DFT results

r²SCAN+rVV10 gives hexagonal Ti₂AlB₆ (P6/mmm) an average volume per atom of 8 Å³/atom. r²SCAN predicts that orthorhombic CsCdSbTe₃ (Cmcm) has an average volume per atom of 38 Å³/atom. r²SCAN+rVV10 gives monoclinic Si₃As₁₁ (Pm) an average volume per atom of 24 Å³/atom. PBE0 predicts that rhombohedral BiAsO₃ (R3c) has an average volume per atom of 19 Å³/atom. r²SCAN predicts that tetragonal Li₂SnSiTe₄ (I4̄2m) has an average volume per atom of 29 Å³/atom. r²SCAN+rVV10 predicts that Pb4HfS6 (R-3c) has an average volume per atom of 25 Å³/atom. HSE06+D3 predicts that tetragonal BaGeSb₂ (I4̄2d) has an average volume per atom of 32 Å³/atom. r²SCAN+rVV10 gives cubic MgMoOs₂ (Fm3̄m) an average volume per atom of 15 Å³/atom. r²SCAN+rVV10 predicts that tetragonal HgAl₂SiAs₄ (I4̄2m) has an average volume per atom of 23 Å³/atom. r²SCAN predicts that orthorhombic ReFeB (Pnma) has an average volume per atom of 10 Å³/atom. r²SCAN+rVV10 gives monoclinic germanium(II) sulfide (P2₁/m) an average volume per atom of 21 Å³/atom. Experiment gives GeS (Pnma) a volume of 20.48 Å³/atom (diffraction). r²SCAN predicts that cubic In₄AsSe₃ (Pm3̄m) has an average volume per atom of 24 Å³/atom.